Calculated properties

According to PET-OMAD-S (machine-learned potential), ordered Sn0.75Ge0.25O2 (Cmmm) has an average volume per atom of 11.5 Å³ per atom. According to DFT (PBEsol), Sr6GaN5 (P63/mcm) (under biaxial strain of +2% in the (0001) plane) has an average volume per atom of 21.1 Å³ per atom. In the lab, unstrained Sr6GaN5 (P63/mcm) shows a volume of 20.85 Å³/atom (173 K, diffraction). At the EAM (force field) level, NiCuAl (P3m1) (remark: doubtful: it relaxed to a cell whose proportions differ from the given one's by over 8%) shows an average volume per atom of 13.1 Å³ per atom. According to DFT (PBEsol), TaRuIrCo (Pmmm) (under uniaxial strain of -1.6% in the [100] direction) has an average volume per atom of 13.6 Å³ per atom.